DFT results

Task: estimate the r2SCAN+rVV10 result for a BaSbAsO₆(11-20) slab in P312 (slab thickness = 7.7 Å).
Answer: computed minimum vertical band gap 2.960 eV

Task: estimate the r2SCAN result for Sr₂LaCoMnO₇ in I4mm.
Answer: DOS near EF (about ±0.4 eV) 0.166 states/eV per atom, spin polarisation near the Fermi level 8.61 % and maximum atom-resolved spin moment 2.810 Bohr magnetons

Task: estimate the HSE06 result for Al(Sb)⁰ (site 6 of 7) in Ga₅Al₂Sb₇ in R3m (pure-element reservoirs, 42-atom supercell) (remark: doubtful: it includes the strain energy of another functional's geometry).
Answer: formation energy E_f 2.36 eV

Q: What does r2SCAN give for Cd(In) in Cu₂In in Fd-3m (substituted fraction x = 1/8) (remark: doubtful)?
A: The DOS near EF (about ±0.4 eV) is 0.322 states/eV per atom.

Q: What does SG4 give for Ag₈CuSn₂ in C2/m?
A: The DOS near EF (about ±0.4 eV) is 0.286 states/eV per atom.

Q: What does r2SCAN give for V(Cr)⁰ (next to 7 Cr and 1 W) in WCr₇ in R-3m (32-site supercell)?
A: The DOS near EF (about ±0.4 eV) is 0.711 states/eV per atom.

Task: estimate the OFR2 result for Ta₂W₃Mo₂ in C2/m.
Answer: DOS near EF (about ±0.4 eV) 0.546 states/eV per atom

Task: estimate the optB88-vdW result for hexagonal GeSb₄Te₇.
Answer: computed width of the largest electronic gap close to EF 0.277 eV and computed gap between the highest occupied and lowest unoccupied levels 0.277 eV
In experiments on GeSb4Te7 (amorphous), the optical gap is 0.5 eV (film, optical transmission).

Q: What does rev-vdW-DF2 give for CuNCO in P2₁/m (remark: doubtful)?
A: The length of lattice vector a is 4.190 Å and the length of lattice vector b is 5.019 Å.

Task: estimate the PBEsol result for a neutral Al-on-Cu antisite in CuAl4 in I4/mmm (25-atom cell, Al-rich).
Answer: formation energy E_f 0.36 eV

Task: estimate the PBEsol result for a (010) thin film of Mg₃In₂Ga (thickness ≈ 14 Å, indexed as {110} in the underlying tetragonal cell, Pb substituted for the outermost Ga).
Answer: computed bandgap energy 0.00 eV

Q: What does r2SCAN give for Cu(P)⁰ (4-fold site) in La₃Cu₄P₄O₂ in I4/mmm (26-site supercell)?
A: The average outward movement of the atoms coordinating the defect site is 0.181 Å and the displacement d_max of the most displaced host atom is 0.183 Å.

Q: What does r2SCAN give for the (010) surface of Nb2NiAs in P21/m (5.4 Å film)?
A: The work function Φ is 3.92 eV.

Q: What does HLE16 give for a neutral Cs interstitial in Cs2CuAuI6 in I4/mmm (30-atom cell)?
A: The computed width of the largest electronic gap close to EF is 2.132 eV and the computed gap between the highest occupied and lowest unoccupied levels is 0.000 eV.

Task: estimate the r2SCAN result for Hf2TaSSe5 in Cm (remark: doubtful: it includes the strain energy of another functional's geometry).
Answer: formation energy -1.36 eV atom⁻¹

Task: estimate the HSE12 result for a LiCrGe₂O₆(001) slab in C2/c (slab thickness = 10.2 Å).
Answer: computed bandgap energy 3.49 eV

Q: What does r2SCAN+rVV10 give for YMnFeGe2 in I-4m2?
A: The DOS near EF (about ±0.2 eV) is 0.550 states/eV per atom, the spin polarisation near the Fermi level is -32.73 % and the maximum atom-resolved spin moment is 3.515 Bohr magnetons.

Q: What does LDA give for ordered PbS₀.₆Se₀.₄ in C2/m (remark: doubtful: it includes the strain energy of another functional's geometry)?
A: The formation energy is -0.58 eV atom⁻¹.

Q: What does r2SCAN0 give for P(Ga) in β-GaTe (6.25% P doping)?
A: The computed width of the largest electronic gap close to EF is 1.845 eV and the computed gap between the highest occupied and lowest unoccupied levels is 1.845 eV.
Experimentally, GaTe (P63/mmc) has a smallest direct gap of 1.45 eV (film, optical transmission).

Q: What does HSE06 give for a neutral B vacancy in Ba2MgB2S6 in C2/m (33-atom cell)?
A: The computed width of the largest electronic gap close to EF is 1.967 eV, the computed gap between the highest occupied and lowest unoccupied levels is 0.822 eV, the net magnetic moment of the simulation cell (spin only) is 1 Bohr magnetons and the maximum atom-resolved spin moment is 0.208 Bohr magnetons.

Task: estimate the rVV10 result for ordered Hf₀.₅Ti₀.₅Br₂.₅I₀.₅ in Cm.
Answer: net magnetization 0.10 μB per atom

Q: What does WC give for a neutral Ta vacancy (site 5 of 5) in Ta5WCN5 in Pm (24-atom cell)?
A: The DOS near EF (about ±0.4 eV) is 0.245 states/eV per atom.

Q: What does PET-MAD-S 1.6+D3(BJ) (machine-learned potential) give for Hf₂SnS₄Se₂ in Cm?
A: The formation energy is -1.34 eV atom⁻¹.

Q: What does TM give for LaPd2Ga in R-3m?
A: The DOS near EF (about ±0.2 eV) is 0.552 states/eV per atom and the ⟨vF⟩ is 5.146 10⁵ m/s.

Task: estimate the r2SCAN+rVV10 result for V(Ni)⁰ in Pt₄Ni₃ in R3 (28-site supercell).
Answer: DOS near EF (about ±0.4 eV) 1.038 states/eV per atom, spin polarisation near the Fermi level -49.75 %, net magnetic moment of the simulation cell (spin only) 15.65 Bohr magnetons and maximum atom-resolved spin moment 1.038 Bohr magnetons

Task: estimate the HSE06 result for a MgZn₂O₃(100) slab in Pmn2₁ (slab thickness = 9.7 Å).
Answer: computed minimum vertical band gap 3.303 eV
As measured, MgZn2O3 (alloy, P63mc) has a band gap of 3.99 eV (film, optical transmission).

Task: estimate the RS-DDH result for I(Pb)⁰ (site 2 of 3) in Pb₃TeO₄I₂ in C2 (30-site supercell).
Answer: computed width of the largest electronic gap close to EF 1.347 eV, computed gap between the highest occupied and lowest unoccupied levels 0.829 eV, net magnetic moment of the simulation cell (spin only) 1 Bohr magnetons and maximum atom-resolved spin moment 0.293 Bohr magnetons

Task: estimate the rigid-ion Morse (force field) result for a Li₂ZrO₃(100) slab in Cmmm (slab thickness = 4.2 Å).
Answer: surface energy per unit area 1.40 J m⁻²

Task: estimate the PBEsol result for ordered Ba₀.₅Sr₀.₅LaNiO₄ in Amm2.
Answer: formation energy -2.41 eV atom⁻¹

Task: estimate the WC result for an ordered Cd₀.₈Hg₀.₂S(100) slab in Imm2 (slab thickness = 8.3 Å).
Answer: surface energy per unit area 0.43 J m⁻²

Task: estimate the r2SCAN+rVV10 result for MgYNi4 in F-43m.
Answer: DOS near EF (about ±0.4 eV) 0.789 states/eV per atom

Task: estimate the AM05 result for Cd(Ca) in Sr₃Ca₂Al₅Sn in P-6m2 (16.7% Cd doping).
Answer: DOS near EF (about ±0.4 eV) 0.453 states/eV per atom